DFT results

Q: What does DFT-PBE give for zinc metastannate (R3c, no. 161) (+3% biaxial strain in the (0001) plane, other dimensions held)?
A: The calculated smallest direct gap is 0.704 eV.
Experiment gives unstrained ZnSnO3 (R3c) a band gap of 3.4 eV.

Task: estimate the LDA (VWN) result for rock-salt InN (Fm-3m) (on the lattice of ScN).
Answer: calculated smallest direct gap 2.157 eV
When unstrained InN (wurtzite, P63mc) is measured, the band gap is 0.69 eV (0 K).

Task: estimate the HSE06@PBE result for RbH2PO4 (P21/m).
Answer: calculated smallest direct gap 6.918 eV

Q: What does DFT-PBEsol give for cubic SrTiO3 (Pm-3m) (-4.5% biaxial strain in the (111) plane)?
A: The calculated smallest direct gap is 1.874 eV.
In experiments on unstrained SrTiO3 (cubic perovskite, Pm-3m), the smallest direct gap is 3.75 eV (Γ-Γ).

Q: What does HSE06@PBE give for a two-dimensional crystal of tin diselenide (+2% biaxial strain in its plane)?
A: The calculated smallest direct gap is 1.732 eV.

Q: What does DFT (r2SCAN) give for ordered Sn<sub>0.5</sub>Si<sub>0.5</sub>O<sub>2</sub> (F-43m, no. 216)?
A: The calculated smallest direct gap is 3.761 eV.

Q: What does DFT (LDA) give for B2 cesium chloride (+1% biaxial strain in the (001) plane)?
A: The calculated smallest direct gap is 4.949 eV.
Measurements on unstrained CsCl (Pm-3m) find a band gap of 8.3 eV.

Task: estimate the DFT (r2SCAN) result for yttrium oxytelluride (I4/mmm, no. 139).
Answer: calculated smallest direct gap 2.767 eV

Task: estimate the r2SCAN0 result for Li3CuC2O6 (C2/m) (at 12 GPa).
Answer: calculated smallest direct gap 4.240 eV

Q: What does HSE06@PBE give for cubic aluminum fluoride (+1.5% biaxial strain in the (111) plane, other dimensions held)?
A: The calculated smallest direct gap is 10.46 eV.
Measurements on unstrained AlF3 (R-3c) find a band gap of 11.0 eV (approximate value).

Q: What does HSE06@PBE give for Ga2Al2SbAs3 (Fmm2) (+1.8% shear strain between [001] and [010])?
A: The calculated smallest direct gap is 1.335 eV.

Task: estimate the DFT (r2SCAN) result for MgCdAl<sub>4</sub>O<sub>8</sub> (F-43m, no. 216).
Answer: calculated smallest direct gap 4.119 eV

Task: estimate the hybrid DFT (HSE06) result for HgBrI (P-4m2, no. 115).
Answer: calculated smallest direct gap 1.796 eV
As measured, HgBrI (alloy, Cmc21) has a band gap of 2.7 eV (approximate absorption edge from UV-vis diffuse reflectance).

Task: estimate the DFT-PBEsol result for Sr<sub>2</sub>ZrTiO<sub>6</sub> (Pmm2, no. 25).
Answer: calculated smallest direct gap 2.858 eV

Q: What does PBEsol+D3(BJ) give for zinc oxide (P6<sub>3</sub>mc, no. 186)?
A: The calculated smallest direct gap is 0.585 eV.
Experiment gives ZnO (wurtzite, P63mc) a band gap of 3.4 eV (300 K).

Task: estimate the mBJ result for Hg<sub>2</sub>B<sub>2</sub>O<sub>5</sub> (P-1, no. 2).
Answer: calculated smallest direct gap 4.171 eV

Q: What does GW (G0W0@PBE) give for 2H-zinc selenide?
A: The calculated smallest direct gap is 2.360 eV.
In the lab, it shows a band gap of 2.79 eV (single crystal, 295 K, photoconductivity maximum).

Task: estimate the B3LYP result for lanthanum aluminate (P3m1, no. 156).
Answer: calculated smallest direct gap 4.674 eV
As measured, LaAlO3 (rhombohedral perovskite, R-3c) has a band gap of 5.5 eV (single crystal, 300 K, VUV optical absorption).

Task: estimate the DFT-PBEsol result for Mg<sub>2</sub>ZnO<sub>3</sub> (P-3m1, no. 164) (-0.8% uniaxial strain along [0001]).
Answer: calculated smallest direct gap 3.194 eV

Q: What does HSE06@PBE give for P2TaNbO8 (Pm)?
A: The calculated smallest direct gap is 3.362 eV.

Task: estimate the hybrid DFT (HSE06) result for BaSrHfPbO6 (Pmm2) (on the lattice of BaSrHfTiO6).
Answer: calculated smallest direct gap 4.370 eV

Task: estimate the GW (G0W0@PBE) result for Al<sub>6</sub>PAs<sub>5</sub> (P3m1, no. 156).
Answer: calculated smallest direct gap 2.848 eV

Task: estimate the DFT-PBE result for BaLa<sub>3</sub>Sb<sub>3</sub>S (P-6m2, no. 187) (at 6 GPa).
Answer: calculated smallest direct gap 0.980 eV

Task: estimate the optB86b-vdW result for ordered CaBr<sub>1.5</sub>Cl<sub>0.5</sub> (Pm, no. 6).
Answer: calculated smallest direct gap 4.523 eV

Task: estimate the DFT-PBEsol result for yttrium niobate (Cmmm, no. 65) (on the lattice of BiNbO4).
Answer: calculated smallest direct gap 2.312 eV
In the lab, unstrained YNbO4 (C2/c) shows a band gap of 4.4 eV (transmittance).

Q: What does DFT (LDA) give for Y<sub>2</sub>NF<sub>2</sub>Br (P-6m2, no. 187) (at 3 GPa)?
A: The calculated smallest direct gap is 2.493 eV.

Q: What does DFT (LDA) give for PbSi<sub>5</sub>N<sub>8</sub> (I-4, no. 82)?
A: The calculated smallest direct gap is 2.380 eV.

Q: What does GW (G0W0@LDA) give for BaSe (Fm-3m) (on the lattice of BaS)?
A: The calculated smallest direct gap is 2.964 eV.
In the lab, unstrained BaSe (NaCl structure, Fm-3m) shows a smallest direct gap of 3.66 eV (2 K, at X).

Task: estimate the r2SCAN0 result for wurtzite cadmium selenide (P6<sub>3</sub>mc, no. 186) (at 6 GPa).
Answer: calculated smallest direct gap 2.917 eV
Measurements on CdSe (hexagonal, P63mc) at ambient pressure find a band gap of 1.7 eV.

Q: What does hybrid DFT (HSE06) give for sulfur (P3<sub>2</sub>21, no. 154)?
A: The calculated smallest direct gap is 3.186 eV.

Q: What does DFT-PBE give for Ca4PBiO (I4mm)?
A: The calculated smallest direct gap is 1.210 eV.

Task: estimate the hybrid DFT (HSE06) result for a two-dimensional crystal of HfSnS<sub>2</sub>Se<sub>2</sub> (remark: doubtful: the gap is so narrow that the bands may be crossed or inverted).
Answer: calculated smallest direct gap 1.004 eV